DFT results

PBE gives Cs₆O₂BrI (space group P4/mmm) a ρ_calc of 4.126 g/cm3, an average nearest-neighbor distance of 3.203 angstrom, a unit-cell parameter a of 5.930 angstrom, a c-axis lattice parameter of 11.86 angstrom and a mean distance between the cesium site and the 2 closest atoms of 2.965 angstrom.
When Hf6Ni16Ge7 (Fm-3m) is measured, a = 11.606 Å (Mg6Cu16Si7 type). PBE gives Hf₆Ni₁₆Ge₇ (space group Fm3̄m) a unit-cell parameter a of 11.59 angstrom.
r²SCAN predicts that Y₂CdP₂Br₂ (space group R3m) (+1.5% biaxial strain in the (0001) plane, other dimensions held) has an average nearest-neighbor distance of 2.697 angstrom, a distance from phosphorus to the closest atom in its first coordination shell of 2.415 angstrom and a distance from P to its farthest first-shell neighbor of 2.721 angstrom.
PBEsol gives CoNi₃Ge₂Si₂ (space group Pm) (+1.5% biaxial strain in the (001) plane) a distance from Ge to its farthest first-shell neighbor of 2.794 angstrom and a strain along the (001) plane normal of -1.454 %.
revPBE gives CoAg₂Cu (space group P2/m) a density of states N(E) averaged over approximately E_F ± 0.2 eV of 0.866 states/eV per atom, an average electron speed at the Fermi level of 3.101 10⁵ m/s, a spin polarization near E_F of -68.52 % and a maximum spin magnetic moment on a single atom of 1.673 Bohr magnetons.
PET-OMat-S (machine-learned potential) gives a nanosheet of molybdenum diselenide (+1.2% uniaxial strain in its plane, at right angles to a shortest lattice vector) a lowest q = 0 optical phonon frequency ν_opt (minus sign if imaginary) of 161.3 cm^-1.
PBE0@PBE predicts that ZrSn3Se8 (space group P-3m1) (+1.5% biaxial strain in the (0001) plane) has a theoretical direct band gap of 1.678 eV.
PBE gives RbZn4As3 (space group P4/mmm) (-0.75% biaxial strain in the (001) plane) a lowest q = 0 optical phonon frequency ν_opt (minus sign if imaginary) of 17.26 cm^-1.
PBEsol gives MgZnO2 (space group Cm) (-2% biaxial strain in the (001) plane) a unit-cell parameter a of 16.53 angstrom, a b-axis lattice constant of 3.203 angstrom, a c-axis lattice parameter of 5.272 angstrom, a ρ_calc of 4.343 g/cm3, an average nearest-neighbor distance of 1.955 angstrom and a distance from oxygen to the closest atom in its first coordination shell of 1.945 angstrom.
B3PW91 predicts that PbSnSSe (space group Pm) (-2% biaxial strain in the (001) plane) has a theoretical energy band gap of 1.32 eV.
r²SCAN predicts that WMo3N4 (space group P-6m2) (remark: doubtful: it includes the strain energy of another functional's geometry) has an energy relative to the P3̄m1 ordering of -0.024 meV per atom.
PBEsol gives Si₆C₅Ge (space group Cm) (-0.8% uniaxial strain along [001]) a cell volume per atom of 11.6 Å³ per atom.
GW (G0W0 from PBE) gives antiperovskite Li3OF (space group Pm-3m) a theoretical direct band gap of 8.513 eV.
GFN1-xTB (tight binding) gives WMo3S8 (space group Imm2) (+5.4% shear strain between [100] and [001]) (remark: doubtful: it relaxed to a cell whose proportions differ from the given one's by over 8%) a theoretical direct band gap of 1.241 eV.
PBEsol predicts that orthorhombic lanthanum vanadite has a magnetization M of 0.40 μB per atom.
PBEsol gives CdFeSTe (space group Pmmm) a cell volume per atom of 20.5 Å³ per atom.
EAM (force field) gives AlTaCo6 (space group P4/mmm) a cell volume per atom of 12.4 Å³ per atom.
r²SCAN predicts that MoIrSiGe (space group Pmm2) (at 3 GPa) has a density of states N(E) averaged over approximately E_F ± 0.4 eV of 0.498 states/eV per atom.
PBE+D3(BJ) predicts that ZrVS4 (space group P-6m2) (remark: doubtful) has a density of states N(E) averaged over approximately E_F ± 0.2 eV of 0.316 states/eV per atom and a spin polarization near E_F of -51.09 %.
MACE-MPA-0 (machine-learned potential) predicts that In₃AlGaSb₅ (space group Cm) has a formation enthalpy of -0.13 eV atom⁻¹.
As measured, unstrained LiMgP (cubic MgAgAs type (C1b, half-Heusler), F-43m) has a band gap of 2.3 eV (powder, 300 K, UV-Vis diffuse reflectance). GW (G0W0 from PBE) predicts that half-Heusler LiMgP (space group F4̄3m) (+0.5% uniaxial strain along [110]) has a theoretical energy band gap of 2.32 eV.
SevenNet-0 (machine-learned potential) predicts that Ta3Mo3N4 (space group P4mm) has a cell volume per atom of 11.8 Å³ per atom.
PBE gives ordered Al₀.₅Ga₀.₅N (space group R3̄m) a formation enthalpy of -0.57 eV atom⁻¹.
PBE gives ferric sulfide (space group R3̄c) (+0.8% biaxial strain in the (0001) plane) a cell volume per atom of 13.9 Å³ per atom.